CaPb2MoO6 (C2/m); MS-PBEl; volume 14.6 Å³/atom
Ba3 Ge1 O9 Sn2 (P-3m1, #164), fixed Ba3PbSn2O9 cell; SCAN; density of states within about 0.4 eV of the Fermi energy 0.294 states/eV per atom
Cr1 Pt2 (Immm, #71); DFT-r2SCAN (remark: not the ground state; doubtful); formation enthalpy -0.10 eV per atom
Hf5 Mg2 Zn2 Zr3 (Imm2, #44); HSEsol; volume 21.0 Å³/atom
B1 Cu3 Mg1 (P6_3/mmc, #194); PET-OMAD-S (machine-learned potential); bulk modulus K 126 GPa
Al1 Bi1 Hf1 (P4/nmm, #129), fixed MgHfBi cell; DFT-HSE06; density of states within about 0.2 eV of the Fermi energy 0.310 states/eV per atom
Pt1 S4 Zr1 (Cm, #8); optB86b-vdW; density of states within about 0.2 eV of the Fermi energy 0.358 states/eV per atom
Hg6 S3 Se2 Te1 (P31m, #157); DFT-r2SCAN; formation enthalpy -0.21 eV per atom
Ti6CdCu2 (Fmmm); MACE-MPA-0 (machine-learned potential); Hill-averaged shear modulus G_H 40.34 GPa; VRH-averaged elastic modulus E 108.7 GPa; largest normal-mode wavenumber at the simulation cell's Brillouin-zone center 268.0 1/cm; Poisson's ratio (Hill) 0.347; longitudinal wave velocity of the polycrystalline aggregate 5.376 km/s; transverse elastic wave velocity in the polycrystal 2.604 km/s
As3 Mg2 P1 (Cmc2_1, #36); PET-OMAD-S (machine-learned potential); formation enthalpy -0.19 eV per atom
Cs1 Eu1 S2 (P6_3/mmc, #194); PBEsol+SOC; calculated band gap 0.00 eV
O6 Sn1 Sr1 W1 (P312, #149); DFT-r2SCAN; formation enthalpy -2.42 eV per atom
Cd1 Mg1 O3 Zn1 (P2_1/m, #11); DFT (LDA) (remark: doubtful: it includes the strain energy of another functional's geometry); formation enthalpy -1.95 eV per atom
CoMn7 (Fm-3m); BLYP; calculated band gap 0.00 eV
Ag1 Cd1 Na1 S4 Si1 (I-4, #82), fixed AgCuCdSiS4 cell; DFT-HSE06 (remark: without LO-TO splitting); highest optical phonon frequency at Γ 553 1/cm
TiNbAl (P63/mmc), +2.4% shear strain between [11-20] and [1-100]; DFT-r2SCAN; mean nearest-neighbor separation 2.673 angstrom; shortest Al–neighbor distance in the first coordination shell 2.647 angstrom; maximum first-shell bond length around aluminum 3.017 angstrom
As4 In5 N1 (Imm2, #44); DFT-PBEsol; formation enthalpy -0.07 eV per atom
C6 Si3 Ta2 Zr1 (P3m1, #156); DFT-PBEsol; volume 12.4 Å³/atom
Ga2 Ta1 V1 (Amm2, #38); rev-vdW-DF2; volume 15.4 Å³/atom
C2 Ge1 N4 (Pn-3m, #224); DFT-PBEsol; softest optical mode frequency at q = 0 (negative if unstable) -142.1 1/cm
Al1 Co2 Ti1 (P4/mmm, #123); DFT-PBEsol; formation enthalpy -0.57 eV per atom [expt.: Al1 Co2 Ti1 (Fm-3m): formation enthalpy -220 kJ/mol, or -0.57 eV/atom (powder, 298 K, high-temperature direct synthesis calorimetry)]
Al1 Sc1 Zr2 (I-4m2, #119); DFT-HSE06; density of states within about 0.2 eV of the Fermi energy 0.567 states/eV per atom; average electron speed at the Fermi level 2.594 10⁵ m/s
HfTe2 (P-3m1), at 1 GPa; DFT (LDA) (remark: without LO-TO splitting); highest optical phonon frequency at Γ 191 1/cm
Cr4 Hf1 Nb1 (F-43m, #216), +3% equibiaxial strain in (110); DFT-PBEsol; volume 14.3 Å³/atom